Simulation summary

Q: What does r2SCAN meta-GGA give for the (10-13) surface plane of Mn-Ru-Al compound Mn2Ru3Al4 (space group P-3m1)?
A: The WF is 4.68 eV.

Q: What does r2SCAN meta-GGA give for neutral Va_{Cd} in barium cadmium phosphide (Ba2CdP2) (space group Cmc2_1) (Cd-rich)?
A: The defect formation energy is 2.25 eV.

Q: What does HSE06 hybrid DFT give for cadmium manganese telluride (Cd2MnTe3) (space group P3m1)?
A: The calculated direct gap Eg^dir is 2.01 eV.

Q: What does a fit to the RPA's screening (on r²SCAN's bands) give for Mg3BN3 (space group P63/mmc)?
A: The range-separation parameter is 1.28 Å⁻¹.

Q: What does r²SCAN+rVV10 give for SbB3O6 (space group C2)?
A: The bulk modulus B is 63 GPa.

When C3S8 (P-1) is measured, the volume is 20.98 Å³/atom (diffraction).
Task: estimate the r²SCAN+rVV10 result for C3S8 (space group P-1).
Answer: V/N 20.3 A^3/atom

Q: What does r2SCAN meta-GGA give for tungsten manganese phosphide (WMn2P12) (space group C2/c)?
A: The net spin moment is 0.00 μB per atom.

Task: estimate the r2SCAN meta-GGA result for BaCa(O2)2 (space group P-1).
Answer: static dielectric constant κ 12.5

Q: What does r2SCAN meta-GGA give for BaBiO4B (space group Pnma)?
A: The clamped-ion permittivity ε∞ computed with the r2SCAN functional is 3.83.

Q: What does r²SCAN+U give for ordered W0.5Mo0.5O2 (space group Cmmm)?
A: The mass density is 8.08 g/cm³ and the E_compound − E_competing phases is -52 meV/atom.

Q: What does r²SCAN+rVV10 give for yttrium palladium silicide (YPd2Si2) (space group I4/mmm)?
A: The mass density is 7.07 g/cm³, the E_compound − E_competing phases is -70 meV/atom, the crystal binding energy relative to isolated atoms is 5.56 eV/atom and the DOS at the Fermi level is 0.42 per eV per atom.

Task: estimate the r2SCAN meta-GGA result for the (11-20) surface of Ba3MgTa2O9 (space group P63/mmc).
Answer: specific surface energy 1.04 J/m^2